Computed values

rhombohedral WLa6O12 [R-3], temperature: 300 by Boltzmann equation in PET-MAD, on a structure that the potential relaxed and DFT didn't => coherence (tunnelling) conductivity normalised to total κ_L at 300 K (BTE, MLIP force constants) 16.00 %, relative weight of the four-phonon channel in the scattering of phonons that carry heat, from MLIP-based Boltzmann transport at 300 K 4.0 %, phonon mean free path at 50% cumulative lattice thermal conductivity at 300 K (BTE, machine-learning potential) 24.3 nm, lattice contribution to the a-axis thermal conductivity at 300 K (MLFF + BTE) 2.67 W m⁻¹ K⁻¹, lattice thermal conductivity κ_b at 300 K from BTE calculations with an ML potential 2.67 W m⁻¹ K⁻¹, κ_ph ∥ c (300 K, BTE, ML potential) 3.37 W m⁻¹ K⁻¹
Be5Te4Se [R3m], temperature: 300 by Boltzmann equation in PET-MAD, on a structure that the potential relaxed and DFT didn't => coherence (tunnelling) conductivity normalised to total κ_L at 300 K (BTE, MLIP force constants) 0.47 %, relative weight of the four-phonon channel in the scattering of phonons that carry heat, from MLIP-based Boltzmann transport at 300 K 9.2 %, phonon mean free path at 50% cumulative lattice thermal conductivity at 300 K (BTE, machine-learning potential) 132.2 nm, lattice contribution to the a-axis thermal conductivity at 300 K (MLFF + BTE) 46.65 W m⁻¹ K⁻¹, lattice thermal conductivity κ_b at 300 K from BTE calculations with an ML potential 46.65 W m⁻¹ K⁻¹, κ_ph ∥ c (300 K, BTE, ML potential) 33.48 W m⁻¹ K⁻¹
rhombohedral HfLu2Ge2B2O12 [R-3], temperature: 300 by Boltzmann equation in PET-MAD, on a structure that the potential relaxed and DFT didn't => coherence (tunnelling) conductivity normalised to total κ_L at 300 K (BTE, MLIP force constants) 5.12 %, relative weight of the four-phonon channel in the scattering of phonons that carry heat, from MLIP-based Boltzmann transport at 300 K 4.9 %, phonon mean free path at 50% cumulative lattice thermal conductivity at 300 K (BTE, machine-learning potential) 38.2 nm, lattice contribution to the a-axis thermal conductivity at 300 K (MLFF + BTE) 8.38 W m⁻¹ K⁻¹, lattice thermal conductivity κ_b at 300 K from BTE calculations with an ML potential 8.38 W m⁻¹ K⁻¹, κ_ph ∥ c (300 K, BTE, ML potential) 4.67 W m⁻¹ K⁻¹
monoclinic ZnCsSbTe3 [P21/m], temperature: 300 by Boltzmann equation in PET-MAD, on a structure that the potential relaxed and DFT didn't => coherence (tunnelling) conductivity normalised to total κ_L at 300 K (BTE, MLIP force constants) 19.00 %, relative weight of the four-phonon channel in the scattering of phonons that carry heat, from MLIP-based Boltzmann transport at 300 K 11.0 %, phonon mean free path at 50% cumulative lattice thermal conductivity at 300 K (BTE, machine-learning potential) 7.8 nm, lattice contribution to the a-axis thermal conductivity at 300 K (MLFF + BTE) 0.35 W m⁻¹ K⁻¹, lattice thermal conductivity κ_b at 300 K from BTE calculations with an ML potential 1.01 W m⁻¹ K⁻¹, κ_ph ∥ c (300 K, BTE, ML potential) 0.36 W m⁻¹ K⁻¹
trigonal Ge5Si7As2 [P3m1], temperature: 300 by Boltzmann equation in PET-MAD, on a structure that the potential relaxed and DFT didn't => coherence (tunnelling) conductivity normalised to total κ_L at 300 K (BTE, MLIP force constants) 0.28 %, relative weight of the four-phonon channel in the scattering of phonons that carry heat, from MLIP-based Boltzmann transport at 300 K 9.8 %, phonon mean free path at 50% cumulative lattice thermal conductivity at 300 K (BTE, machine-learning potential) 276.6 nm, lattice contribution to the a-axis thermal conductivity at 300 K (MLFF + BTE) 67.09 W m⁻¹ K⁻¹, lattice thermal conductivity κ_b at 300 K from BTE calculations with an ML potential 67.09 W m⁻¹ K⁻¹, κ_ph ∥ c (300 K, BTE, ML potential) 5.52 W m⁻¹ K⁻¹
AuGaSe2 [Ibam], temperature: 300 by Boltzmann equation in PET-MAD, on a structure that the potential relaxed and DFT didn't => coherence (tunnelling) conductivity normalised to total κ_L at 300 K (BTE, MLIP force constants) 1.88 %, relative weight of the four-phonon channel in the scattering of phonons that carry heat, from MLIP-based Boltzmann transport at 300 K 16.1 %, phonon mean free path at 50% cumulative lattice thermal conductivity at 300 K (BTE, machine-learning potential) 20.3 nm, lattice contribution to the a-axis thermal conductivity at 300 K (MLFF + BTE) 4.75 W m⁻¹ K⁻¹, lattice thermal conductivity κ_b at 300 K from BTE calculations with an ML potential 0.51 W m⁻¹ K⁻¹, κ_ph ∥ c (300 K, BTE, ML potential) 4.81 W m⁻¹ K⁻¹
orthorhombic Pt3MgO6 [Cmmm], temperature: 300 by Boltzmann equation in PET-MAD, on a structure that the potential relaxed and DFT didn't => coherence (tunnelling) conductivity normalised to total κ_L at 300 K (BTE, MLIP force constants) 0.72 %, relative weight of the four-phonon channel in the scattering of phonons that carry heat, from MLIP-based Boltzmann transport at 300 K 7.9 %, phonon mean free path at 50% cumulative lattice thermal conductivity at 300 K (BTE, machine-learning potential) 105.3 nm, lattice contribution to the a-axis thermal conductivity at 300 K (MLFF + BTE) 28.33 W m⁻¹ K⁻¹, lattice thermal conductivity κ_b at 300 K from BTE calculations with an ML potential 17.54 W m⁻¹ K⁻¹, κ_ph ∥ c (300 K, BTE, ML potential) 36.53 W m⁻¹ K⁻¹
monoclinic Mg3Sb2 [C2/m], temperature: 300 by Boltzmann equation in PET-MAD, on a structure that the potential relaxed and DFT didn't => coherence (tunnelling) conductivity normalised to total κ_L at 300 K (BTE, MLIP force constants) 45.06 %, relative weight of the four-phonon channel in the scattering of phonons that carry heat, from MLIP-based Boltzmann transport at 300 K 9.6 %, phonon mean free path at 50% cumulative lattice thermal conductivity at 300 K (BTE, machine-learning potential) 7.5 nm, lattice contribution to the a-axis thermal conductivity at 300 K (MLFF + BTE) 0.67 W m⁻¹ K⁻¹, lattice thermal conductivity κ_b at 300 K from BTE calculations with an ML potential 0.76 W m⁻¹ K⁻¹ [measured: Mg3Sb2 (P-3m1): thermal conductivity 1.55 W/(m K) (single crystal, in the basal plane, steady state below 300 K)]
monoclinic MnLiF3 [C2/m], temperature: 300 by Boltzmann equation in PET-OMat, on a structure that the potential relaxed and DFT didn't => coherence (tunnelling) conductivity normalised to total κ_L at 300 K (BTE, MLIP force constants) 9.92 %, relative weight of the four-phonon channel in the scattering of phonons that carry heat, from MLIP-based Boltzmann transport at 300 K 11.3 %, phonon mean free path at 50% cumulative lattice thermal conductivity at 300 K (BTE, machine-learning potential) 13.3 nm, lattice contribution to the a-axis thermal conductivity at 300 K (MLFF + BTE) 2.88 W m⁻¹ K⁻¹, lattice thermal conductivity κ_b at 300 K from BTE calculations with an ML potential 6.00 W m⁻¹ K⁻¹, κ_ph ∥ c (300 K, BTE, ML potential) 3.24 W m⁻¹ K⁻¹
2H delafossite CuYO2, temperature: 300 by Boltzmann equation in PET-MAD, on a structure that the potential relaxed and DFT didn't => coherence (tunnelling) conductivity normalised to total κ_L at 300 K (BTE, MLIP force constants) 0.45 %, relative weight of the four-phonon channel in the scattering of phonons that carry heat, from MLIP-based Boltzmann transport at 300 K 10.6 %, phonon mean free path at 50% cumulative lattice thermal conductivity at 300 K (BTE, machine-learning potential) 182.3 nm, lattice contribution to the a-axis thermal conductivity at 300 K (MLFF + BTE) 20.85 W m⁻¹ K⁻¹, lattice thermal conductivity κ_b at 300 K from BTE calculations with an ML potential 20.85 W m⁻¹ K⁻¹, κ_ph ∥ c (300 K, BTE, ML potential) 27.57 W m⁻¹ K⁻¹
cubic SnZrOs2 [Fm-3m], temperature: 300 by Boltzmann equation in PET-OMAD, on a structure that the potential relaxed and DFT didn't => coherence (tunnelling) conductivity normalised to total κ_L at 300 K (BTE, MLIP force constants) 0.83 %, relative weight of the four-phonon channel in the scattering of phonons that carry heat, from MLIP-based Boltzmann transport at 300 K 7.4 %, phonon mean free path at 50% cumulative lattice thermal conductivity at 300 K (BTE, machine-learning potential) 33.6 nm, lattice contribution to the a-axis thermal conductivity at 300 K (MLFF + BTE) 22.41 W m⁻¹ K⁻¹, lattice thermal conductivity κ_b at 300 K from BTE calculations with an ML potential 22.41 W m⁻¹ K⁻¹, κ_ph ∥ c (300 K, BTE, ML potential) 22.41 W m⁻¹ K⁻¹
orthorhombic Ge2ON2 [Cmc21], temperature: 300 by Boltzmann equation in PET-MAD, on a structure that the potential relaxed and DFT didn't => coherence (tunnelling) conductivity normalised to total κ_L at 300 K (BTE, MLIP force constants) 0.00 %, relative weight of the four-phonon channel in the scattering of phonons that carry heat, from MLIP-based Boltzmann transport at 300 K 7.0 %, phonon mean free path at 50% cumulative lattice thermal conductivity at 300 K (BTE, machine-learning potential) 189.1 nm, lattice contribution to the a-axis thermal conductivity at 300 K (MLFF + BTE) 32.13 W m⁻¹ K⁻¹, lattice thermal conductivity κ_b at 300 K from BTE calculations with an ML potential 43.66 W m⁻¹ K⁻¹, κ_ph ∥ c (300 K, BTE, ML potential) 44.23 W m⁻¹ K⁻¹
orthorhombic GaOs2ReGe4 [Pnn2], temperature: 300 by Boltzmann equation in PET-MAD, on a structure that the potential relaxed and DFT didn't => coherence (tunnelling) conductivity normalised to total κ_L at 300 K (BTE, MLIP force constants) 30.84 %, relative weight of the four-phonon channel in the scattering of phonons that carry heat, from MLIP-based Boltzmann transport at 300 K 12.7 %, phonon mean free path at 50% cumulative lattice thermal conductivity at 300 K (BTE, machine-learning potential) 10.7 nm, lattice contribution to the a-axis thermal conductivity at 300 K (MLFF + BTE) 1.78 W m⁻¹ K⁻¹, lattice thermal conductivity κ_b at 300 K from BTE calculations with an ML potential 1.57 W m⁻¹ K⁻¹, κ_ph ∥ c (300 K, BTE, ML potential) 1.24 W m⁻¹ K⁻¹
triclinic NiAg2TeO5 [P-1], temperature: 300 by Boltzmann equation in PET-OMat, on a structure that the potential relaxed and DFT didn't => coherence (tunnelling) conductivity normalised to total κ_L at 300 K (BTE, MLIP force constants) 36.23 %, relative weight of the four-phonon channel in the scattering of phonons that carry heat, from MLIP-based Boltzmann transport at 300 K 13.9 %, phonon mean free path at 50% cumulative lattice thermal conductivity at 300 K (BTE, machine-learning potential) 1.7 nm, lattice contribution to the a-axis thermal conductivity at 300 K (MLFF + BTE) 0.79 W m⁻¹ K⁻¹, lattice thermal conductivity κ_b at 300 K from BTE calculations with an ML potential 0.83 W m⁻¹ K⁻¹, κ_ph ∥ c (300 K, BTE, ML potential) 0.66 W m⁻¹ K⁻¹
monoclinic PtMgAg2S4 [C2/m], temperature: 300 by Boltzmann equation in PET-MAD, on a structure that the potential relaxed and DFT didn't => coherence (tunnelling) conductivity normalised to total κ_L at 300 K (BTE, MLIP force constants) 2.11 %, relative weight of the four-phonon channel in the scattering of phonons that carry heat, from MLIP-based Boltzmann transport at 300 K 12.7 %, phonon mean free path at 50% cumulative lattice thermal conductivity at 300 K (BTE, machine-learning potential) 30.2 nm, lattice contribution to the a-axis thermal conductivity at 300 K (MLFF + BTE) 7.68 W m⁻¹ K⁻¹, lattice thermal conductivity κ_b at 300 K from BTE calculations with an ML potential 7.96 W m⁻¹ K⁻¹, κ_ph ∥ c (300 K, BTE, ML potential) 3.78 W m⁻¹ K⁻¹
hexagonal GeTe [P63mc], temperature: 300 by Boltzmann equation in PET-MAD, on a structure that the potential relaxed and DFT didn't => coherence (tunnelling) conductivity normalised to total κ_L at 300 K (BTE, MLIP force constants) 1.50 %, relative weight of the four-phonon channel in the scattering of phonons that carry heat, from MLIP-based Boltzmann transport at 300 K 13.6 %, phonon mean free path at 50% cumulative lattice thermal conductivity at 300 K (BTE, machine-learning potential) 34.3 nm, lattice contribution to the a-axis thermal conductivity at 300 K (MLFF + BTE) 5.42 W m⁻¹ K⁻¹, lattice thermal conductivity κ_b at 300 K from BTE calculations with an ML potential 5.42 W m⁻¹ K⁻¹, κ_ph ∥ c (300 K, BTE, ML potential) 0.42 W m⁻¹ K⁻¹ [measured: GeTe (R3m): thermal conductivity 7 W/(m K) (300 K), thermal conductivity 3 W/(m K) (1e+21 carriers per cm³, 300 K, lattice part, pristine, p-type)]
orthorhombic IrPTe [Pca21], temperature: 300 by Boltzmann equation in PET-MAD, on a structure that the potential relaxed and DFT didn't => coherence (tunnelling) conductivity normalised to total κ_L at 300 K (BTE, MLIP force constants) 0.14 %, relative weight of the four-phonon channel in the scattering of phonons that carry heat, from MLIP-based Boltzmann transport at 300 K 6.3 %, phonon mean free path at 50% cumulative lattice thermal conductivity at 300 K (BTE, machine-learning potential) 132.3 nm, lattice contribution to the a-axis thermal conductivity at 300 K (MLFF + BTE) 32.87 W m⁻¹ K⁻¹, lattice thermal conductivity κ_b at 300 K from BTE calculations with an ML potential 28.87 W m⁻¹ K⁻¹, κ_ph ∥ c (300 K, BTE, ML potential) 35.94 W m⁻¹ K⁻¹
triclinic GeNb2TeO10 [P1], temperature: 300 by Boltzmann equation in PET-MAD, on a structure that the potential relaxed and DFT didn't => coherence (tunnelling) conductivity normalised to total κ_L at 300 K (BTE, MLIP force constants) 3.00 %, relative weight of the four-phonon channel in the scattering of phonons that carry heat, from MLIP-based Boltzmann transport at 300 K 3.0 %, phonon mean free path at 50% cumulative lattice thermal conductivity at 300 K (BTE, machine-learning potential) 44.1 nm, lattice contribution to the a-axis thermal conductivity at 300 K (MLFF + BTE) 9.40 W m⁻¹ K⁻¹, lattice thermal conductivity κ_b at 300 K from BTE calculations with an ML potential 12.43 W m⁻¹ K⁻¹, κ_ph ∥ c (300 K, BTE, ML potential) 7.37 W m⁻¹ K⁻¹
cubic ZnMg3O4 [Pm-3m], temperature: 300 by Boltzmann equation in PET-MAD, on a structure that the potential relaxed and DFT didn't => coherence (tunnelling) conductivity normalised to total κ_L at 300 K (BTE, MLIP force constants) 3.44 %, relative weight of the four-phonon channel in the scattering of phonons that carry heat, from MLIP-based Boltzmann transport at 300 K 6.8 %, phonon mean free path at 50% cumulative lattice thermal conductivity at 300 K (BTE, machine-learning potential) 66.8 nm, lattice contribution to the a-axis thermal conductivity at 300 K (MLFF + BTE) 19.36 W m⁻¹ K⁻¹, lattice thermal conductivity κ_b at 300 K from BTE calculations with an ML potential 19.36 W m⁻¹ K⁻¹, κ_ph ∥ c (300 K, BTE, ML potential) 19.36 W m⁻¹ K⁻¹
tetragonal SnBeP2 [I-42d], temperature: 300, grain: 20 by Boltzmann equation in PET-MAD, on a structure that the potential relaxed and DFT didn't => coherence (tunnelling) conductivity normalised to total κ_L at 300 K (BTE, MLIP force constants) 0.32 %, relative weight of the four-phonon channel in the scattering of phonons that carry heat, from MLIP-based Boltzmann transport at 300 K 7.4 %, phonon mean free path at 50% cumulative lattice thermal conductivity at 300 K (BTE, machine-learning potential) 395.9 nm, lattice contribution to the a-axis thermal conductivity at 300 K (MLFF + BTE) 34.02 W m⁻¹ K⁻¹, lattice thermal conductivity κ_b at 300 K from BTE calculations with an ML potential 34.02 W m⁻¹ K⁻¹, κ_ph ∥ c (300 K, BTE, ML potential) 30.89 W m⁻¹ K⁻¹
orthorhombic GeP [Pnnm], temperature: 300 by Boltzmann equation in PET-MAD, on a structure that the potential relaxed and DFT didn't => coherence (tunnelling) conductivity normalised to total κ_L at 300 K (BTE, MLIP force constants) 1.19 %, relative weight of the four-phonon channel in the scattering of phonons that carry heat, from MLIP-based Boltzmann transport at 300 K 7.6 %, phonon mean free path at 50% cumulative lattice thermal conductivity at 300 K (BTE, machine-learning potential) 40.0 nm, lattice contribution to the a-axis thermal conductivity at 300 K (MLFF + BTE) 6.61 W m⁻¹ K⁻¹, lattice thermal conductivity κ_b at 300 K from BTE calculations with an ML potential 8.18 W m⁻¹ K⁻¹, κ_ph ∥ c (300 K, BTE, ML potential) 18.17 W m⁻¹ K⁻¹
rhombohedral In15As13S3 [R3m], temperature: 300, grain: 50 by Boltzmann equation in PET-MAD, on a structure that the potential relaxed and DFT didn't => coherence (tunnelling) conductivity normalised to total κ_L at 300 K (BTE, MLIP force constants) 3.01 %, relative weight of the four-phonon channel in the scattering of phonons that carry heat, from MLIP-based Boltzmann transport at 300 K 14.6 %, phonon mean free path at 50% cumulative lattice thermal conductivity at 300 K (BTE, machine-learning potential) 407.2 nm, lattice contribution to the a-axis thermal conductivity at 300 K (MLFF + BTE) 8.51 W m⁻¹ K⁻¹, lattice thermal conductivity κ_b at 300 K from BTE calculations with an ML potential 8.51 W m⁻¹ K⁻¹, κ_ph ∥ c (300 K, BTE, ML potential) 9.36 W m⁻¹ K⁻¹
orthorhombic MgGeN2 [Pna21], temperature: 300 by Boltzmann equation in PET-MAD, on a structure that the potential relaxed and DFT didn't => coherence (tunnelling) conductivity normalised to total κ_L at 300 K (BTE, MLIP force constants) 0.40 %, relative weight of the four-phonon channel in the scattering of phonons that carry heat, from MLIP-based Boltzmann transport at 300 K 1.8 %, phonon mean free path at 50% cumulative lattice thermal conductivity at 300 K (BTE, machine-learning potential) 244.7 nm, lattice contribution to the a-axis thermal conductivity at 300 K (MLFF + BTE) 62.00 W m⁻¹ K⁻¹, lattice thermal conductivity κ_b at 300 K from BTE calculations with an ML potential 60.34 W m⁻¹ K⁻¹, κ_ph ∥ c (300 K, BTE, ML potential) 68.07 W m⁻¹ K⁻¹
Mg3Cd3As4 [Pa-3], temperature: 300 by Boltzmann equation in PET-MAD, on a structure that the potential relaxed and DFT didn't => coherence (tunnelling) conductivity normalised to total κ_L at 300 K (BTE, MLIP force constants) 26.96 %, relative weight of the four-phonon channel in the scattering of phonons that carry heat, from MLIP-based Boltzmann transport at 300 K 10.5 %, phonon mean free path at 50% cumulative lattice thermal conductivity at 300 K (BTE, machine-learning potential) 53.4 nm, lattice contribution to the a-axis thermal conductivity at 300 K (MLFF + BTE) 0.93 W m⁻¹ K⁻¹, lattice thermal conductivity κ_b at 300 K from BTE calculations with an ML potential 0.93 W m⁻¹ K⁻¹, κ_ph ∥ c (300 K, BTE, ML potential) 0.93 W m⁻¹ K⁻¹